orthorhombic FeSnF4 (Cmmm)
functional: revPBE
volume: 16 Å³ per atom

hexagonal ScNi5 (P6/mmm), +2.4% (10-10) biaxial strain
functional: SevenNet-0 (machine-learned potential)
volume: 13 Å³ per atom
measured: unstrained ScNi5 (P6/mmm): volume = 12.34 Å³/atom (diffraction)

monoclinic Ag6Mn2O7 (P2/c)
functional: PBE+U
volume: 15 Å³ per atom

orthorhombic Fe2Pt3Ni3 (Pmm2), +2.4% (001) biaxial strain
functional: GGA-PBEsol
volume: 13 Å³ per atom

rhombohedral GaBAsBi (R3m)
functional: rev-vdW-DF2
volume: 21 Å³ per atom

rhombohedral CuNbO3 (R-3)
functional: r²SCAN
volume: 11 Å³ per atom
measured: CuNbO3 (C2/m): volume = 13.54 Å³/atom (diffraction)

orthorhombic Mg3ZnO4 (Pmm2)
functional: SevenNet-l3i5 (machine-learned potential)
volume: 12 Å³ per atom

Ba2NbTiO6 (P4/mmm)
functional: GGA-PBE
volume: 14 Å³ per atom